crystal & symmetry & case & theory & result & measured \\
\hline
CaGeTe$_{2}$ & Fd$\bar{3}$m & - & r²SCAN & lattice constant a 12.43 Å; density 5.091 g/cm³; mean distance to the nearest neighbour 3.075 Å & - \\
Br$_{6}$PdS$_{2}$ & P$\bar{1}$ & at 2 gigapascals & r2SCAN+rVV10 & lattice constant a 3.963 Å; lattice constant b 7.305 Å; lattice constant c 8.455 Å; density 4.674 g/cm³; mean distance to the nearest neighbour 2.272 Å; shortest distance from S to its first shell of neighbours 2.192 Å & - \\
NiSc$_{3}$Zn$_{2}$ & P$\bar{3}$m1 & at 12 gigapascals & r²SCAN & lattice constant a 4.462 Å; lattice constant c 5.485 Å; density 5.695 g/cm³; mean distance to the nearest neighbour 2.712 Å; shortest distance from Zn to its first shell of neighbours 2.714 Å; longest distance from Zn to its first shell of neighbours 3.194 Å & - \\
OZr$_{3}$ & P6$_{3}$22 & at 15 gigapascals & r²SCAN & lattice constant a 5.484 Å; lattice constant c 5.045 Å; density 7.321 g/cm³; mean distance to the nearest neighbour 2.214 Å; shortest distance from Zr to its first shell of neighbours 2.214 Å; longest distance from Zr to its first shell of neighbours 2.214 Å & OZr3 (P6322): a = 5.617, c = 5.185 Å (powder, doped, neutron diffraction) \\
AuLa$_{2}$Ni$_{2}$ & Cmmm & - & r²SCAN & lattice constant a 3.969 Å; lattice constant b 13.95 Å; lattice constant c 3.865 Å; density 9.193 g/cm³; mean distance to the nearest neighbour 2.705 Å; shortest distance from Au to its first shell of neighbours 2.764 Å & - \\
Ba$_{2}$Ni$_{3}$Pt & R$\bar{3}$m & uniaxial strain ε = +1% along [0001] & r²SCAN & lattice constant a 5.430 Å; lattice constant c 13.24 Å; density 9.517 g/cm³; mean distance to the nearest neighbour 2.862 Å; shortest distance from Ba to its first shell of neighbours 3.173 Å; longest distance from Ba to its first shell of neighbours 3.324 Å & - \\
NbO$_{12}$Y$_{6}$ & R$\bar{3}$ & - & r²SCAN & lattice constant a 9.787 Å; lattice constant c 9.306 Å; density 5.281 g/cm³; mean distance to the nearest neighbour 2.129 Å & - \\
MnNi$_{2}$ & P2$_{1}$/m & uniaxial strain ε = +1.5% along [100] & PBEsol & lattice constant a 2.518 Å; lattice constant b 4.023 Å; lattice constant c 6.539 Å; density 8.803 g/cm³; mean distance to the nearest neighbour 2.454 Å; shortest distance from Ni to its first shell of neighbours 2.441 Å & - \\
AsC$_{2}$Mn$_{4}$Ni & P$\bar{6}$m2 & under biaxial strain of +0.8% in the (11$\bar{2}$0) plane & PBEsol & lattice constant a 2.901 Å; lattice constant c 11.63 Å; density 7.449 g/cm³; mean distance to the nearest neighbour 2.090 Å; shortest distance from C to its first shell of neighbours 1.938 Å; longest distance from C to its first shell of neighbours 1.985 Å & - \\
BiIn & P4/nmm & under biaxial strain of +1.6% in the (110) plane & r²SCAN & lattice constant a 4.879 Å; lattice constant c 5.395 Å; density 8.377 g/cm³; mean distance to the nearest neighbour 3.092 Å; shortest distance from Bi to its first shell of neighbours 3.092 Å; longest distance from Bi to its first shell of neighbours 3.092 Å & unstrained BiIn (P4/nmm): a = 5.01, c = 4.782 Å (300 K, quoted from Kubiak and Janczak) \\
OSn & Pmn2$_{1}$ & - & r2SCAN+D3(BJ) & lattice constant a 3.307 Å; lattice constant b 5.743 Å; lattice constant c 4.038 Å; density 5.834 g/cm³; mean distance to the nearest neighbour 2.122 Å; shortest distance from Sn to its first shell of neighbours 2.122 Å & OSn (tP4, P4/nmm): density = 6.45 g/cm³ \\
Ir$_{7}$Ni$_{3}$ & C2/m & under biaxial strain of +1.5% in the (001) plane & PBEsol & lattice constant a 13.72 Å; lattice constant b 3.806 Å; lattice constant c 5.246 Å; density 18.91 g/cm³; mean distance to the nearest neighbour 2.608 Å; shortest distance from Ir to its first shell of neighbours 2.603 Å & - \\
Ge$_{2}$IrMn$_{2}$Sc$_{3}$Sn & Amm2 & uniaxial strain ε = +1.5% along [010] & PBEsol & lattice constant a 4.069 Å; lattice constant b 11.57 Å; lattice constant c 6.538 Å; density 7.562 g/cm³; mean distance to the nearest neighbour 2.629 Å; shortest distance from Ir to its first shell of neighbours 2.567 Å & - \\
As$_{5}$BGa$_{2}$In$_{2}$ & Cm & uniaxial strain ε = -1% along [100] & HSE06 & lattice constant a 13.11 Å; lattice constant b 3.978 Å; lattice constant c 9.826 Å; density 5.557 g/cm³; mean distance to the nearest neighbour 2.341 Å; shortest distance from In to its first shell of neighbours 2.570 Å & - \\
SO2Cl2 & Fdd2 & at 1 GPa & HSE06+D3 & lattice constant a 10.19 Å; lattice constant b 14.79 Å; lattice constant c 5.387 Å; density 2.209 g/cm³; mean distance to the nearest neighbour 1.636 Å; shortest distance from O to its first shell of neighbours 1.408 Å & - \\
Al$_{5}$Co$_{2}$Ni$_{2}$Rh & Amm2 & under biaxial strain of +0.5% in the (010) plane & r²SCAN & lattice constant a 2.860 Å; lattice constant b 4.073 Å; lattice constant c 20.55 Å; density 6.561 g/cm³; mean distance to the nearest neighbour 2.470 Å; shortest distance from Rh to its first shell of neighbours 2.489 Å & - \\
W2O5 & C2/c & -1% biaxial strain in the (001) plane & r²SCAN & lattice constant a 12.61 Å; lattice constant b 4.793 Å; lattice constant c 5.482 Å; density 9.167 g/cm³; mean distance to the nearest neighbour 1.884 Å; shortest distance from W to its first shell of neighbours 1.849 Å & - \\
AlB2-type B$_{2}$Hf & - & uniaxial strain ε = +1% along [0001] & r²SCAN & lattice constant a 3.128 Å; lattice constant c 3.513 Å; density 11.16 g/cm³; mean distance to the nearest neighbour 2.044 Å; shortest distance from B to its first shell of neighbours 1.806 Å; longest distance from B to its first shell of neighbours 1.806 Å & unstrained B2Hf (P6/mmm): density = 11.2 g/cm³ (ceramic, bulk density); unstrained B2Hf (ZrB2 type, hexagonal, P6/mmm): a = 3.141, c = 3.47 Å (X-ray diffraction) \\
Pd2CuSn & P4/mmm & at 2 GPa & r²SCAN & lattice constant a 3.993 Å; lattice constant c 3.802 Å; density 10.82 g/cm³; mean distance to the nearest neighbour 2.757 Å; shortest distance from Pd to its first shell of neighbours 2.757 Å; longest distance from Pd to its first shell of neighbours 2.824 Å & Pd2CuSn (cabriite) at ambient pressure: density = 10.7 g/cm³ \\
Al$_{4}$Co$_{4}$NbTaTi$_{2}$ & Cm & under biaxial strain of -1.5% in the (001) plane & r²SCAN & lattice constant a 5.770 Å; lattice constant b 8.380 Å; lattice constant c 6.894 Å; density 7.266 g/cm³; mean distance to the nearest neighbour 2.477 Å; shortest distance from Ta to its first shell of neighbours 2.636 Å & - \\
ordered MgS$_{0.5}$Se$_{0.5}$ & I4$_{1}$/amd & - & r²SCAN & lattice constant a 5.336 Å; lattice constant c 10.65 Å; density 3.496 g/cm³; mean distance to the nearest neighbour 2.600 Å & - \\
ordered InSb$_{0.5}$As$_{0.5}$ & P$\bar{6}$m2 & at 1 gigapascals & r²SCAN & lattice constant a 4.075 Å; lattice constant c 21.27 Å; density 6.943 g/cm³; mean distance to the nearest neighbour 2.904 Å; shortest distance from As to its first shell of neighbours 2.820 Å; longest distance from As to its first shell of neighbours 2.917 Å & - \\
NdNi10Ga3 & Fmm2 & - & PBE & lattice constant a 11.27 Å; lattice constant b 11.35 Å; lattice constant c 11.50 Å & - \\
AlCaIrTi & P4/nmm & - & r²SCAN & lattice constant a 4.628 Å; lattice constant c 6.474 Å; density 7.356 g/cm³; mean distance to the nearest neighbour 2.750 Å; shortest distance from Ti to its first shell of neighbours 2.717 Å; longest distance from Ti to its first shell of neighbours 2.867 Å & - \\